DFT results

Ta2NbCrV2C4 [Pm] (on the lattice of Ta2HfNbV2C4) was studied in PBE, where its average nearest-neighbor distance ⟨d_NN⟩ equals 2.116 Å and its average nearest-neighbor distance at the 3-coordinate Cr site equals 2.011 Å. rutile GeO2 [P42/mnm] (+1.6% biaxial strain in the (001) plane) was studied in PET-OMat-S+D3(BJ) (machine-learned potential), where its E_strain equals 4.911 meV atom⁻¹ and its mean in-plane stress (negative in compression) equals 4.890 GPa. Within revPBE, AuAlSe₂ [P3m1] (remark: doubtful) is found to have a ⟨v_F⟩ of 3.308 10⁵ m/s. Tl₂MnGeTe₄ [I4̄2m] was studied in PBEsol, where its average volume per atom equals 29.1 A^3/atom. Experimentally, it has a volume of 30.70 Å³/atom (175 K, diffraction). zinc-blende SiGe ((001) in-plane biaxial strain of +1.5%) was studied in PBEsol (remark: doubtful: the gap is so narrow that the bands may be inverted), where its hole eff. mass (directional harmonic avg.) equals 0.126 m_e. ZrTiWSi₆ [P2] was studied in LAK, where its formation enthalpy equals -0.31 eV/atom. Within PET-OMat-S (machine-learned potential), KGaBr₃ [R3c] is found to have an average volume per atom of 31.7 A^3/atom. Within LDA, MoVS4 [P-3m1] (+1% uniaxial strain along [1-100]) is found to have a near-Fermi-level density of states (DOS, window half-width ≈ 0.4 eV) of 0.356 states/eV per atom, a spin polarisation in the vicinity of the Fermi level of -9.26 % and a largest single-site spin moment (m_max) of 0.393 μB. CaMg₂Bi₂ [P3̄m1] was studied in GW (G0W0 from PBE), where its calculated lowest direct band-gap energy E_dir equals 1.046 eV. TaWMo₂Si₈ [Cmm2] (at p = 6 GPa) was studied in r²SCAN+rVV10, where its average volume per atom equals 13.3 A^3/atom. RuCoNi₂Si₈ [R3̄m] was studied in PBE, where its near-Fermi-level density of states (DOS, window half-width ≈ 0.4 eV) equals 0.283 states/eV per atom. WCo₃Si₈ [Cmmm] was studied in PBE, where its density ρ equals 5.858 g cm⁻³, its average nearest-neighbor distance ⟨d_NN⟩ equals 2.333 Å, its lattice parameter a equals 7.419 Å, its lattice parameter b equals 12.28 Å, its unit cell dimension c equals 3.642 Å and its average nearest-neighbor distance at the 8-coordinate W site equals 2.538 Å. Within PBE+D3(BJ), Sb2S3 [C2/m] is found to have a S-site bond distance averaged over the first neighbor shell of 2.728 Å. MoSTe [R3m] was studied in PET-OMAD-S+D3(BJ) (machine-learned potential) (remark: without LO-TO splitting), where its top zone-centre optical mode equals 427 cm⁻¹. Within PBE+D3(BJ), Ni3TeP3Cl3 [R3] (+0.8% uniaxial strain along [0001]) is found to have a mean transverse strain ε_trans of -0.186 %. sodium metaniobate [R3c] (-1.5% uniaxial deformation along [0001]) was studied in optB86b-vdW (remark: doubtful), where its conduction-band effective mass equals 0.97 m_e. Within LDA+U, CsRbMnHgF6 [I-4m2] is found to have a largest single-site spin moment (m_max) of 3.049 μB. Pb₃SeTe₂ [P3̄m1] was studied in PBEsol, where its average volume per atom equals 31.5 A^3/atom. Within WC, cubic barium zirconium oxide is found to have an average volume per atom of 14.7 A^3/atom. Experimentally, it has a volume of 14.73 Å³/atom (diffraction). Within optB88-vdW, ZrHg₃ [Pm3̄m] is found to have a near-Fermi-level density of states (DOS, window half-width ≈ 0.2 eV) of 0.812 states/eV per atom. Within PBEsol, TaNbN₂ [P6̄m2] is found to have a near-Fermi-level density of states (DOS, window half-width ≈ 0.2 eV) of 0.190 states/eV per atom, a ⟨v_F⟩ of 4.609 10⁵ m/s, a G_VRH of 221.2 GPa, a Hill Young's modulus E_H of 548.9 GPa, a single-crystal elastic constant C11 of 650.5 GPa and a single-crystal elastic constant C12 of 228.9 GPa. MnCo₃ [Pm3̄m] (at the lattice parameters of MnZn₃) was studied in BLYP, where its lowest optical-branch frequency at the BZ center (negative for an imaginary mode) equals 13.65 cm⁻¹. Within r²SCAN+D3(BJ), Pt5SSe6Te3 [P3m1] (+1% biaxial strain in the (0001) plane) is found to have a near-Fermi-level density of states (DOS, window half-width ≈ 0.4 eV) of 0.320 states/eV per atom, an E_strain of 2.109 meV atom⁻¹ and a mean in-plane stress (negative in compression) of 1.254 GPa. Pt3NiSi4 [P21/m] (+3.6% shear strain between [100] and [010]) was studied in PET-OMat-S (machine-learned potential), where its E_strain equals 3.219 meV atom⁻¹ and its shear stress equals 1.950 GPa. CoNiF4 [P21/c] (-2.25% uniaxial strain along [010], other dimensions held) was studied in PBEsol, where its largest single-site spin moment (m_max) equals 2.595 μB, its E_strain equals 3.156 meV atom⁻¹ and its axial stress under uniaxial loading (tensile positive) equals -3.117 GPa. A freestanding sheet of SnPtSe₄ (biaxial in-plane strain ε = +2%) was studied in PBEsol (remark: without LO-TO splitting), where its top zone-centre optical mode equals 231 cm⁻¹. YCrGe₃ [P6₃/mmc] was studied in PBEsol, where its formation enthalpy equals -0.41 eV/atom. Within optB86b-vdW, Co2Ag2AlAs [P3m1] (remark: doubtful) is found to have a net spin moment of 0.00 Bohr magnetons per atom. Within revPBE, Ga₂Al₃P₂As₃ [Imm2] ((100) in-plane biaxial strain of -1%) is found to have a calculated lowest direct band-gap energy E_dir of 1.438 eV. Within MACE-MPA-0 (machine-learned potential), Ta3NbO10 [Pm] is found to have an average volume per atom of 14.3 A^3/atom. WMoS₄ [R3m] ((0001) in-plane biaxial strain of -2.4%) was studied in PBE+D3(BJ), where its average volume per atom equals 16.7 A^3/atom. Within PBEsol, L21 Co₂FeAl is found to have a formation enthalpy of -0.35 eV/atom. When Co2FeAl (alloy, Pm-3m) is measured, the formation enthalpy is -90 kJ/mol (298 K, high-temperature direct synthesis calorimetry).